rhombohedral Ba2YbBiO6 (#148), neutral V_Ba defect, 30-atom host supercell / r2SCAN+rVV10 / density of states within about 0.4 eV of the Fermi level 1.143 states/eV per atom
BaBiSe3 (P-1), neutral Se vacancy (4-fold site), 30-atom cell / DFT-r2SCAN / theoretical widest gap near the Fermi level 1.148 eV / theoretical gap between filled and empty levels 1.148 eV [expt.: undoped BaBiSe3 (orthorhombic BaBiSe3 type, P212121): band gap = 0.9 eV (powder, 300 K, diffuse reflectance)]
SrMg6Ag2 (P4/mmm), Y substituting for Sr, 1 in 4 / DFT-HSE06 / density of states within about 0.4 eV of the Fermi level 0.358 states/eV per atom
trigonal Pt2Ag (#164), (10-10) surface, 11.9 Å slab / r2SCAN+SOC / density of states within about 0.2 eV of the Fermi level 0.899 states/eV per atom
orthorhombic Ta3WMo2 (#65), (100) surface, 4.6 Å slab / r2SCAN+SOC / work function 4.73 eV
trigonal CsPbBiCl6 (#149) / optPBE-vdW (remark: doubtful: it includes the strain energy of another functional's geometry) / formation energy -1.50 eV/atom
orthorhombic Sr4SnSiO8 (#22) / DFT-r2SCAN / elastic Debye temperature 334.5 K
hexagonal LaGaAl (#194), Si_Al defect, 1 of 8 replaced / DFT-r2SCAN / substitution energy -0.47 eV
orthorhombic Fe2Pt3Al (#65), neutral Al_Fe defect (site 1 of 3), 36-atom host supercell, chemical potentials taken from the elemental phases / mBEEF (remark: doubtful: it includes the strain energy of another functional's geometry) / formation energy -2.01 eV
orthorhombic Sr2Au2Sb (#71) / DFT-r2SCAN / density of states within about 0.2 eV of the Fermi level 0.415 states/eV per atom
ScZnGaAl (Pmmm), neutral C interstitial, 32-atom cell / DFT-HSE06 / density of states within about 0.4 eV of the Fermi level 0.249 states/eV per atom
tetragonal MnPdNiGa (#119) / DFT-HSE06 / theoretical band gap 0.00 eV